First-principles data

r²SCAN+rVV10 gives antimony tribromide in R-3 a volume of 35.2 Å³ per atom. Experiment gives SbBr3 (P212121) a volume of 34.39 Å³/atom (diffraction).

DD-r²SCANH with spin-orbit coupling gives K2NiF4-type Rb2MgF4 an excess of the least direct gap over the band gap by DD-r2SCANH of 0.09 eV.

r2SCAN predicts that CoIrP in F-43m has an energy of formation of -0.47 eV per atom.

r2SCAN gives HgNb3S6 in P-6m2 (wavelength: 555, thickness: 200) a yellowness b* of -1, a chroma C* of 8, a share of sunlight that a flat surface absorbs of 63 %, a transmittance of daylight through a film 200 nm thick of 0.0 %, a width of the hyperbolic range of photon energy of 0.19 eV and a contrast of the reflectance between polarisations at 555 nm of 7 points.

r2SCAN predicts that BaMgGe in Pnma has a net moment of 0.00 μB per atom.

rev-vdW-DF2 predicts that beta-hafnium nitride bromide in R-3m has an energy of formation of -1.77 eV per atom.

PBEsol predicts that NaHoIn6 in P4/mmm has a mean linear thermal expansion at 300 K in the full quasi-harmonic approximation by PBEsol of 30.9 10⁻⁶/K, a share of the positive part of the expansion at 300 K that modes with a negative Grüneisen parameter cancel, by PBEsol of 0.0 % and an adiabatic warming under pressure at 300 K by PBEsol of 13.1 K/GPa.

r2SCAN gives NaReN2 in P-6m2 (temperature: 300) a lattice thermal conductivity in its best direction at 300 K by the Boltzmann equation in r2SCAN of 101.69 W/(m K), a lattice thermal conductivity in r2SCAN at 300 K in the worst direction of 9.72 W/(m K), a ratio of the lattice thermal conductivity in r2SCAN at 300 K in the best direction to that in the worst of 10.5, a mean lattice thermal conductivity with one isotope of each element at 300 K by the Boltzmann equation in r2SCAN of 72.03 W/(m K), a mean width of the phonons, as a share of their frequency, in r2SCAN at 300 K of 0.5 % and a share of the heat-carrying phonons' scattering that is by four-phonon collisions at 300 K by the Boltzmann equation in r2SCAN of 11 %.

r²SCAN+rVV10 predicts that TaWO5(OH) in Cm has a density of 6.91 g/cm³ and a cohesive energy of 6.42 eV/atom.

r²SCAN, of the electrons alone, at long wavelengths gives strontium thiocyanate in C2/c a refractive index of 1.802 and a birefringence of 0.473.

r²SCAN+rVV10 gives Rb8Ag2PbBi5 in P1 an energy of formation of -0.39 eV per atom.

phonons alone in PBEsol, at 300 K predicts that Pd5SnP in P4/mmm has a mean free path of electrons at 300 K of 9.3 nm.